DFT results

With r²SCAN, we obtain for Cd<sub>3</sub>MgO<sub>4</sub> (space group P-43m, No. 215) (uniaxially strained by +0.75% along [110]) a calculated smallest direct gap of 0.866 eV.
With HISS, we obtain for PbZnO<sub>3</sub> (space group R32, No. 155) a calculated smallest direct gap of 1.913 eV.
With r2SCAN+SOC, we obtain for ZrSiC<sub>2</sub> (space group R3m, No. 160) a calculated smallest direct gap of 1.148 eV.
With evGW@r2SCAN, we obtain for C<sub>2</sub>BiO<sub>3</sub> (space group C2/m, No. 12) (under biaxial strain of -0.8% in the (100) plane) a calculated smallest direct gap of 4.946 eV.
In experiments on AlN (F-43m), the smallest direct gap is 5.93 eV (film, spectroscopic ellipsometry). With r²SCAN, we obtain for B1 aluminum nitride (+1.6% [111] uniaxial strain, lateral dimensions fixed) a calculated smallest direct gap of 6.292 eV.
With r²SCAN, we obtain for In6NP4As (space group R3) (+2% biaxial strain in the (0001) plane) (remark: doubtful: the gap is so narrow that the bands may be crossed or inverted) a calculated smallest direct gap of 0.065 eV.
As measured, CuSbS2 (Pnma) at ambient pressure has a smallest direct gap of 1.45 eV (powder, diffuse reflectance). Calculations on chalcostibite copper antimony disulfide (external pressure of 4 GPa) with BEEF-vdW yield a calculated smallest direct gap of 1.087 eV.
Calculations on K2LuInO4 (space group P2/m) with HSE06 yield a calculated smallest direct gap of 4.198 eV.
With mTASK, we obtain for Hg<sub>4</sub>CdSe<sub>5</sub> (space group Imm2, No. 44) a calculated smallest direct gap of 0.155 eV.
With HSE06, we obtain for ruarsite (RuAsS) (space group P21/c) a calculated smallest direct gap of 2.026 eV.
With LC-ωPBE+SOC, we obtain for monoclinic barium carbonate (external pressure of 12 GPa) a calculated smallest direct gap of 12.56 eV.
Calculations on BiCdCaK<sub>2</sub>Sb (space group I2<sub>1</sub>2<sub>1</sub>2<sub>1</sub>, No. 24) with HSE06 yield a calculated smallest direct gap of 0.933 eV.
Experimentally, unstrained CaO (NaCl type, Fm-3m) has a smallest direct gap of 6.88 eV (single crystal, 2 K, direct gap at X point). Calculations on rock-salt CaO (space group Fm-3m) (-3% biaxial strain in the (111) plane, other dimensions held) with MS0 yield a calculated smallest direct gap of 4.657 eV.
Calculations on Fr2Ga2P2O (space group C2/m) with r2SCANh yield a calculated smallest direct gap of 1.977 eV.
With HSE06, we obtain for MgPdF<sub>6</sub> (space group R-3, No. 148) a calculated smallest direct gap of 4.079 eV.
With HSE06, we obtain for MgSnO<sub>3</sub> (magnesium metastannate) (space group Pnma, No. 62) a calculated smallest direct gap of 4.008 eV.